DFT results

r²SCAN predicts that tantalum(IV) oxide [No. 141] has a volume of 12 Å³ per atom. Experiment gives TaO2 (I41/a) a volume of 11.31 Å³/atom (diffraction). SOGGA predicts that Co2PtMn [No. 47] (remark: not the ground state) has a formation energy of 0.0 eV per atom. MACE-MPA-0 (machine-learned potential) gives Ga3Al5PAs7 [No. 6] a shear modulus (Hill average) of 35.82 GPa, a Young's modulus (Hill average) of 93.27 GPa, a Poisson's ratio (Hill average) of 0.302, a Vickers hardness (empirical estimate) of 5.408 GPa, a longitudinal speed of sound in a polycrystal of 5.596 km/s and a transverse speed of sound in a polycrystal of 2.980 km/s. RPA@r2SCAN gives LaPtAsO [No. 129] a formation energy of -1.9 eV per atom. SCAN gives Ag2ZnO4 [No. 88] (remark: doubtful: it includes the strain energy of another functional's geometry) a formation energy of -0.5 eV per atom. HSE06+D3(BJ) predicts that C10H12Cl2AuN4O2 [No. 2] (remark: doubtful: a missing or small moment may come from starting with too little spin, or none) has a density of states within about 0.4 eV of the Fermi level of 0.080 states/eV per atom. PET-OMat-S (machine-learned potential) predicts that Mo3Ga2 [No. 127] has an elastic constant C11 of 184.0 GPa, an elastic constant C12 of 274.5 GPa, an elastic constant C13 of 147.0 GPa, an elastic constant C33 of 278.9 GPa and an elastic constant C44 of 120.7 GPa. PBEsol+D3(BJ) gives RbK5P2 [P3m1] a volume of 33 Å³ per atom.